According to hybrid DFT (HSE06), CdI2-type VI2 has a calculated electronic band gap of 3.82 eV.
According to hybrid DFT (HSE06), CsLiPb2 (space group I-42d, no. 122) has a calculated electronic band gap of 0.06 eV.
According to hybrid DFT (HSE06), orthorhombic CsH2AsO4 has a calculated electronic band gap of 6.06 eV.
Measurements on CdSiAs2 (chalcopyrite, I-42d) find a band gap of 1.55 eV (at Γ). According to hybrid DFT (HSE06), CdSiAs2 (space group C222, no. 21) has a calculated electronic band gap of 1.08 eV.
At the r2SCAN0 level, KCaP3O9 (space group P-6c2) shows a calculated electronic band gap of 8.21 eV.
At the hybrid DFT (HSE06) level, MgSn2(BO3)2 (space group R-3, no. 148) shows a calculated electronic band gap of 2.95 eV.
According to hybrid DFT (HSE06), Ca6PbSn2 (space group P-3m1) has a calculated electronic band gap of 1.01 eV.
At the DFT (r2SCAN) level, Ni12Zn2P7 (space group P-6, no. 174) shows a calculated electronic band gap of 0.00 eV.
According to DD-r2SCANH with spin-orbit coupling, SrCaO2 (space group I4_1/amd, no. 141) has a calculated electronic band gap of 6.36 eV.
Experimentally, RuSi4P4 (P1) has a band gap of 1.9 eV (powder, diffuse reflectance). At the GW (G0W0@r2SCAN) level, RuSi4P4 (space group P1, no. 1) (start: r²SCAN) shows a calculated electronic band gap of 1.97 eV.
According to DD-r2SCANH with spin-orbit coupling, K3CuC4 (space group R-3m, no. 166) has a calculated electronic band gap of 5.55 eV.
When CaTaO2N (Pnma) is measured, the optical gap is 2.4 eV (powder, diffuse reflectance onset). At the hybrid DFT (HSE06) level, CaTaO2N (space group P1) shows a calculated electronic band gap of 4.69 eV.
According to hybrid DFT (HSE06), Li2MnTeSe (space group I212121) has a calculated electronic band gap of 3.22 eV.
According to hybrid DFT (HSE06), ZrIBr (space group P2_1/m, no. 11) has a calculated electronic band gap of 0.65 eV.
According to hybrid DFT (HSE06), Rb2NiAs2 (space group Cmcm, no. 63) has a calculated electronic band gap of 1.58 eV.
According to DFT (PBE), KYbF3 (space group Pnma, no. 62) has a calculated electronic band gap of 0.00 eV.
In experiments on In(OH)3 (Im-3), the band gap is 5.17 eV. At the hybrid DFT (HSE06) level, In(OH)3 (space group R3c, no. 161) shows a calculated electronic band gap of 4.70 eV.
According to DFT (r2SCAN), EuTa4C4N (space group R3m, no. 160) has a calculated electronic band gap of 0.00 eV.
According to hybrid DFT (HSE06), RbPbCl3 (space group P4/mbm, no. 127) has a calculated electronic band gap of 3.04 eV.
According to hybrid DFT (HSE06), AcPO4 (space group P6222) has a calculated electronic band gap of 6.61 eV.
At the r2SCAN+rVV10 level, Zr2SbSe5I (space group P2_1/m, no. 11) (nonmagnetic calculation) shows a calculated electronic band gap of 0.59 eV.
At the hybrid DFT (HSE06) level, Li4PbO4 (space group Cmcm) shows a calculated electronic band gap of 3.00 eV.
According to hybrid DFT (HSE06), Cu2GaSiPS3 (space group Pmn2_1, no. 31) has a calculated electronic band gap of 1.30 eV.
At the r2SCANh level, Ca2TiO4 (space group Pnma) shows a calculated electronic band gap of 5.62 eV.
According to r2SCAN+U, Ra3CoO5 (space group P6_3mc, no. 186) has a calculated electronic band gap of 1.79 eV.
At the DFT (r2SCAN) level, Na5AuBi2 (space group C2/m, no. 12) shows a calculated electronic band gap of 0.51 eV.
According to r2SCAN+rVV10, YInS2 (space group R-3m) has a calculated electronic band gap of 1.21 eV.
At the hybrid DFT (HSE06) level, Li2SrCu2P2 (space group P63/mmc) shows a calculated electronic band gap of 0.07 eV.
At the evGW0 level, LiAlC (space group Pnma, no. 62) shows a calculated electronic band gap of 2.04 eV.
At the hybrid DFT (HSE06) level, Rb2AlF5 (space group P4/mmm) shows a calculated electronic band gap of 8.45 eV.
According to hybrid DFT (HSE06), Ta2NbI7 (space group I4/mmm) has a calculated electronic band gap of 0.55 eV.
According to r2SCAN+D4, LiAsTeS (space group Pmc2_1, no. 26) has a calculated electronic band gap of 0.16 eV.